First-principles data

According to r²SCAN, BaSr2O3 [P-3m1] (remark: doubtful) has a hole conductivity effective mass (directional harmonic mean) of 1.159 m_0.

According to GGA-PBE, LaSb2FeO6 [R3] has a hole conductivity effective mass (directional harmonic mean) of 2.963 m_0 and a largest atomic spin magnetic moment of 3.896 μB.

According to PBE+D3(BJ), TaBiC2 [P63mc, No. 186] has a hole conductivity effective mass (directional harmonic mean) of 0.392 m_0.

At the r2SCAN+rVV10 level, Sn5CdS6 [Pm, No. 6] (-0.75% biaxial strain in the (010) plane) shows a hole conductivity effective mass (directional harmonic mean) of 0.302 m_0, a strain energy of 0.519 meV atom⁻¹ and an average in-plane stress (σxx + σyy)/2 (tensile > 0) of -0.470 GPa.

At the optB88-vdW level, Pt2Ti2GeSi [R3m, No. 160] shows a hole conductivity effective mass (directional harmonic mean) of 0.707 m_0.

At the GGA-PBEsol level, cubic PbCsBr3 (+1.5% biaxial strain in the (001) plane, other dimensions held) shows a hole conductivity effective mass (directional harmonic mean) of 0.128 m_0. As measured, unstrained PbCsBr3 (Pnma) has a hole mass of 0.24 m_e (single crystal, angle-resolved photoelectron spectroscopy).

At the GGA-PBEsol level, TiZrPb2O6 [I4mm, No. 107] shows a hole conductivity effective mass (directional harmonic mean) of 0.502 m_0.

According to LDA, AlGaInN3 [P3m1, No. 156] (remark: doubtful) has a hole conductivity effective mass (directional harmonic mean) of 0.422 m_0.

At the GGA-PBEsol level, BiLiO3 [R-3c, No. 167] (remark: doubtful: two programs disagree under PBEsol) shows a hole conductivity effective mass (directional harmonic mean) of 2.626 m_0.

At the r²SCAN level, MgO (at 6 GPa) shows a hole conductivity effective mass (directional harmonic mean) of 0.898 m_0 and a Tm of 3762 K. In the lab, MgO (face-centred cubic, Fm-3m) at ambient pressure shows a melting point of 2800 °C.

At the GGA-PBEsol level, Li2NbBiO6 [R-3] (+1.5% uniaxial strain along [0001]) shows a hole conductivity effective mass (directional harmonic mean) of 2.021 m_0, a strain energy of 1.075 meV atom⁻¹ and a σ_uniaxial (tensile > 0) of 2.261 GPa.

According to GGA-PBE, GeSc2Se2Te2 [Imm2, No. 44] (remark: doubtful: the gap is so narrow that the bands may be inverted) has a hole conductivity effective mass (directional harmonic mean) of 0.201 m_0.